## GaSe (No. 63)
rev-vdW-DF2 results
average volume per atom: 25.0 Å³ per atom
experiment: GaSe (P63/mmc): volume 24.24 Å³/atom (diffraction)

## CdWSe4 (Pnc2)
r2SCAN results
average volume per atom: 23.6 Å³ per atom

## Ta2VO6 (P42/mnm)
PET-OMat-S (machine-learned potential) results
remark: not the ground state
average volume per atom: 12.0 Å³ per atom
experiment: volume 11.05 Å³/atom (diffraction)

## ordered Cd0.2Hg0.8Se0.2Te0.8 (No. 44)
PET-OMAD-S+D3(BJ) (machine-learned potential) results
average volume per atom: 32.1 Å³ per atom